{"compound": "ferroelectric lithium tantalate", "system": "+1.5% [0001] uniaxial strain", "method": "MS1", "average volume per atom [A^3/atom]": 10.7, "expt.": "unstrained LiTaO3 (R3c): volume = 10.56 Å³/atom (diffraction)"}